Computed values

* anatase-type SnO2: PW91 G_Hill 40.03 GPa, modulus of elasticity (Hill average) 108.4 GPa, c11 241.6 GPa, c12 53.35 GPa, c13 92.71 GPa [measured: SnO2 (P42/mnm): shear modulus 101.7 GPa, Young's modulus 262 GPa (single crystal, Voigt-Reuss-Hill average of ultrasonic elastic constants)]
* MoGeSi in I4mm, +1.5% biaxial strain in the (001) plane: DFT (LDA) (remark: doubtful) N(E) within ~0.2 eV of E_F 0.111 states/eV per atom
* orthorhombic AuBiCl4 in Cmmm: DFT (LDA) (remark: doubtful) harmonic mean of the directional hole effective masses 1.316 m₀
* rhombohedral Pb2ZrSnO6 in R3m: DFT (LDA) (remark: doubtful) shortest Pb–X distance (X any atom) 2.428 Å
* orthorhombic LaPt2GeSn in Pmm2: DFT-PBEsol N(E) within ~0.2 eV of E_F 0.585 states/eV per atom
* In6TeS2Se3, sheet: DFT-r2SCAN (remark: doubtful) ionization potential 6.14 eV
* NiSnSb in Pbca: DFT-PBE ΔH_f -0.17 eV per atom
* rhombohedral BaTiO3 in R3m, uniaxial strain ε = -2% along [0001]: DFT-PBE E(ε) − E(0) 3.718 meV per atom, uniaxial stress (+ tensile, − compressive) -4.246 GPa
* monoclinic LaScO3 in C2/m, under 6 GPa: DFT (LDA) calculated energy gap 3.61 eV [measured: LaScO3 (Pnma) at ambient pressure: band gap 6.0 eV (onset of optical conductivity)]
* monoclinic AlGa3N4 in Cm: DFT-PBE calculated minimum vertical band gap 2.704 eV [measured: AlGa3N4 (alloy, P63mc): band gap 3.95 eV (film, 106 nm, 300 K, spectroscopic ellipsometry)]
* orthorhombic La2Ti2O7 in Cmc21, strained +3.6% in shear between [010] and [100]: DFT-PBE electron effective mass m* 1.54 m₀
* CuAu-type InGaAs2: MACE-MPA-0 (machine-learned potential) average volume per atom 26.8 Å³ per atom
* BaCaZr2O6 in Cmmm: GW (G0W0@PBE) calculated minimum vertical band gap 4.829 eV
* cubic Fe3AlB in Pm-3m: DFT-PBEsol calculated energy gap 0.00 eV
* WMoO6, sheet, ε_biax = +0.8% in plane: DFT (LDA) (remark: doubtful) conduction band minimum below the vacuum level 6.82 eV
* rhombohedral AgCo in R-3m: DFT-PBEsol average volume per atom 13.7 Å³ per atom
* B1 CdO, under 8 GPa: DFT-PBEsol N(E) within ~0.2 eV of E_F 0.039 states/eV per atom
* CsPbClI2 in Pmmm, at 1 GPa: DFT-PBE unit-cell edge length a 4.560 Å, unit-cell edge length b 5.590 Å, c lattice constant 8.431 Å, ρ_calc 4.863 g/cm^3, average nearest-neighbor distance 3.233 Å, shortest center-to-vertex distance in the Pb coordination polyhedron 2.795 Å
* GaAl3P2As2 in Pm: GLLB-SC harmonic mean of the directional hole effective masses 0.311 m₀
* monoclinic Zr2WTiSi4 in Pm: DFT (LDA) N(E) within ~0.2 eV of E_F 0.524 states/eV per atom
* trigonal Co2OS in P3m1: DFT-PBE calculated energy gap 0.00 eV
* RuSi in P213, on the lattice of CoSi: DFT-PBE (remark: without LO-TO splitting) highest Γ-point phonon frequency 559 cm⁻¹
* orthorhombic HgPNI2 in Amm2, under 4 GPa: GLLB-SC calculated minimum vertical band gap 1.244 eV
* orthorhombic SnSO4 in Pnma, under 9 GPa: DFT (LDA) calculated energy gap 3.48 eV